DFT results

orthorhombic TaW₂ in Fmmm, (001)-oriented surface, 13.5 Å slab by PBEsol -> work function 4.90 eV
orthorhombic Ti₂HfCN₂ in Immm, (010)-oriented surface, 6.6 Å slab by r²SCAN -> work function 2.82 eV
trigonal Cd₃Se₂Te in P3m1, (112̄0)-oriented surface, 6.6 Å slab by PBEsol -> electron affinity 4.06 eV
Ga3AsSb2 in P3m1, (11-20) surface, 8.5 Å film by PBE -> ionization energy 4.54 eV
rhombohedral CdCl₂ in R3̄m, sheet, 2L by r²SCAN+D3(BJ) -> electron affinity 3.87 eV
trigonal MgCdSe₂ in P3m1, neutral hydrogen at an interstitial site, simulation box of 36 atoms by HSE06 -> theoretical widest gap near the Fermi level 1.613 eV, theoretical gap between filled and empty levels 0.140 eV, largest spin moment on one atom 0.154 μB
tetragonal Au₂PdIn in P4/mmm by PET-MAD-S 1.6 (machine-learned potential) -> volume 17.5 Å³ per atom
Cd2STe in R3m by PBE -> theoretical gap between filled and empty levels 0.105 eV
orthorhombic CaBi₂ in Cmcm by PBEsol -> lattice constant a 4.723 Å, lattice constant b 16.84 Å, lattice constant c 4.507 Å, density 8.489 g/cm³, mean distance to the nearest neighbour 3.252 Å, shortest distance between two atoms 3.176 Å; vs observed: a = 4.696, b = 17.081, c = 4.611 Å (orthorhombic ZrSi2 type, 300 K, powder XRD, on the paper's own axes)
MgPb in C2/m, (100) surface, 21.9 Å film by LDA (remark: doubtful) -> density of states within about 0.2 eV of the Fermi level 0.381 states/eV per atom
orthorhombic KSn₂Cl₅ in Fmmm, neutral lithium at an interstitial site, simulation box of 32 atoms by PBE -> largest shift of a host atom 0.815 Å
NbW in Cmmm, (010) surface, 6.8 Å film by PBE (remark: doubtful: it includes the strain energy of another functional's geometry) -> surface energy 2.72 J/m²
w-BN in P63mc, (11-20) surface, 6.4 Å film by PBEsol (remark: doubtful: it includes the strain energy of another functional's geometry) -> surface energy 2.55 J/m²
Pb₂TeSe, sheet by PBE -> formation energy -0.39 eV per atom
tetragonal TaNbRu₂ in P4/mmm, (110)-oriented surface, 4.3 Å slab by r²SCAN -> work function 4.41 eV
orthorhombic HfSnO₄ in Cmmm, (010)-oriented surface, 13.6 Å slab by HSE06@PBE -> ionization energy 8.74 eV